formula & symmetry & system & method & remark & result & experimental value \\
\hline
Pt$_{5}$Li & P6/mmm & - & PET-OMAD-S (machine-learned potential) & without LO-TO splitting & highest phonon wavenumber at q = 0 (without LO–TO splitting) 262 cm-1 & - \\
CdAg & Pm-3m & under uniaxial strain of +2.4% in the [111] direction & LDA & - & in-plane ρλ product 8.830 10⁻¹⁶ Ω m²; ρλ product along [001] 8.566 10⁻¹⁶ Ω m²; applied uniaxial stress (σ > 0 for tension) 3.221 GPa & - \\
B2 RuAl & Pm-3m & - & PBEsol & - & atomic volume 13.2 Å^3/atom & volume 13.39 Å³/atom (diffraction) \\
stishovite (SiO2) & P42/mnm & +1% uniaxial strain along [110] & PBEsol & - & atomic volume 7.9 Å^3/atom & unstrained SiO2 (P42/mnm): volume 7.75 Å³/atom (diffraction) \\
C (carbon) & Fd-3m & ε$_{biax}$ = +2% in the (001) plane, all other strains zero & PBEsol & - & E$_{strain}$ 16.01 meV/atom; mean in-plane stress σ$_{∥}$ (positive = tensile) 22.33 GPa & - \\
AlRu$_{2}$Mo & Fm-3m & - & AM05 & - & min. optical phonon freq. at Γ (imag. as negative) 171.8 cm-1 & - \\
TiTaC$_{2}$ & P4/mmm & m/n superlattice, m = 1, n = 1 & PBEsol & - & atomic volume 10.5 Å^3/atom & - \\
MoNbTaC$_{2}$ & R3m & - & r2SCAN & - & stiffness matrix element C33 480.4 GPa; stiffness matrix element C44 138.2 GPa; directionally averaged bare plasma frequency 5.713 eV; in-plane Drude plasma frequency 5.309 eV; unscreened plasma frequency along c 6.447 eV; direction-averaged ρλ 8.951 10⁻¹⁶ Ω m² & - \\